DFT results

Au2Si (gold silicide) (No. 225)
functional: r2SCAN
E_f: 0.04 eV/atom

Cu-In compound Cu2In (No. 227)
functional: r2SCAN
remark: doubtful: two programs disagree under PBEsol
λ: 0.261

AlHNaSb (No. 186)
functional: r2SCAN
E_f: -0.38 eV/atom

SSeSi (No. 46), +1% (010) biaxial strain
functional: HSE06+D3
lattice parameter a: 5.737 Å
length of lattice vector b: 10.37 Å
c-axis lattice parameter: 5.785 Å
volumetric mass density: 2.686 g/cc
average nearest-neighbor distance: 2.181 Å
shortest Se–X distance (X in the first shell): 2.271 Å
measured: unstrained SSeSi (phase not stated): density = 2.67 g/cm³ (orthorhombic, shock-synthesised, X-ray density)

VRu2 (Immm), +0.8% biaxial strain in the (100) plane
functional: OFR2
V/N: 13.5 Å³/atom

Ta-Nb-Cr compound Ta3NbCr2 (No. 123)
functional: SevenNet-0 (machine-learned potential)
GH: 18.65 GPa
E_VRH: 54.34 GPa
C11: 300.0 GPa
C12: 183.0 GPa
C13: 190.5 GPa
C33: 206.5 GPa

NiO6Sc2Si (No. 148)
functional: PET-OMat-S (machine-learned potential)
bulk elastic modulus: 151 GPa

CsRbPdH2 (R3m)
functional: HSE06
calculated direct band gap: 2.783 eV

NiAs-type IrSn, pressure: 3 GPa
functional: HSE06
calculated VBM–CBM gap: 0.00 eV

La3YLu2Se3S3 (Cm)
functional: LDA
remark: doubtful: it includes the strain energy of another functional's geometry
E_f: -2.07 eV/atom

AgZn2AlO4 (silver zinc aluminum oxide) (No. 121)
functional: PBEsol
calculated direct band gap: 0.615 eV

CuAlSe2 (copper aluminum selenide) (No. 194)
functional: r2SCAN+D3(BJ)-ATM
V/N: 21.7 Å³/atom
measured: CuAlSe2 (I-42d): volume = 21.54 Å³/atom (diffraction)